DFT results

| formula | symmetry | case | method | remark | result | experiment |
|---|---|---|---|---|---|---|
| CuHf₅Sb₃ | P6₃/mcm | - | DFT-r2SCAN | - | averaged Hf self-IFC 157 N/m; averaged Cu self-IFC 98 N/m; averaged Sb self-IFC 163 N/m | - |
| Al3AsTe3 | Cm | at 600 K | r2SCAN+rVV10 | - | median velocity of phonons carrying heat along the worst-conducting direction 1.2 km/s; median phonon lifetime (heat-carrying modes, minimum-κ direction) 16 ps | - |
| TiMnO₄ | P2₁/c | - | r2SCAN+U | - | rms vibrational amplitude of manganese along a single axis at T = 0 K 0.034 Å; rms vibrational amplitude of titanium along a single axis at T = 0 K 0.041 Å; rms vibrational amplitude of oxygen along a single axis at T = 0 K 0.052 Å | - |
| antifluorite magnesium stannide | - | - | DFT-r2SCAN | without LO-TO splitting | top zone-centre optical mode 225 cm⁻¹ | highest zone-centre phonon = 221 cm⁻¹ (antifluorite, ceramic, 300 K, Raman spectroscopy) |